{"compound": "intermetallic MgPd5Sn", "space_group": "P4/mmm, no. 123", "method": "HSEsol", "calculated band gap [eV]": 0.00}
{"compound": "barium magnesium oxide BaMg3O4", "space_group": "Cmmm, no. 65", "method": "MACE-MPA-0 (machine-learned potential)", "volume [Å³ per atom]": 12.8}
{"compound": "Ba4TiRuO8", "space_group": "Cmmm", "system": "-1.5% uniaxial strain along [010]", "method": "DFT-HSE06", "net magnetic moment [μB per atom]": 0.14}
{"compound": "face-centered cubic argon", "system": "at 2 gigapascals", "method": "r2SCAN+D3(BJ)", "volume [Å³ per atom]": 28.8}
{"compound": "magnesium manganese selenide Mg2MnSe3", "space_group": "Imm2, no. 44", "system": "at 4 gigapascals", "method": "DFT (LDA)", "volume [Å³ per atom]": 23.1}
{"compound": "intermetallic Ti6CdSn", "space_group": "Pmm2, no. 25", "method": "PET-OMAD-S (machine-learned potential)", "remark": "without LO-TO splitting", "highest zone-center phonon frequency [cm⁻¹]": 265}
{"compound": "cerium hafnium oxide Ce2HfO6", "space_group": "P-3m1, no. 164", "system": "under uniaxial strain of -2% in the [0001] direction", "method": "SevenNet-0+D3(BJ) (machine-learned potential)", "energy relative to the unstrained cell [meV/atom]": 2.710, "uniaxial stress, positive in tension [GPa]": -3.490}
{"compound": "SrCuSeF", "space_group": "P4/nmm", "method": "r2SCAN+D3(BJ)", "volume [Å³ per atom]": 17.8, "experimental value": "volume 18.25 Å³/atom (diffraction)"}
{"compound": "MoMnAs", "space_group": "P4/nmm", "system": "+3% uniaxial strain along [100]", "method": "DFT-PBEsol", "calculated band gap [eV]": 0.00}
{"compound": "intermetallic Ru3Co3Ni", "space_group": "I4mm, no. 107", "method": "HSEsol", "remark": "doubtful: the run may have ended in a false, metastable or unconverged electronic or spin state", "density of states within about 0.2 eV of the Fermi level [states/eV per atom]": 0.436, "spin polarisation near the Fermi level [%]": -27.71, "largest spin moment on one atom [μB]": 2.183}
{"compound": "CdIn2SiO6", "space_group": "R3, no. 146", "method": "GW (G0W0@r2SCAN)", "calculated smallest direct gap [eV]": 2.824}
{"compound": "thallium lead bromide Tl2PbBr4", "space_group": "C2/m, no. 12", "system": "under uniaxial strain of -2.4% in the [100] direction", "method": "DFT-r2SCAN", "calculated smallest direct gap [eV]": 2.412}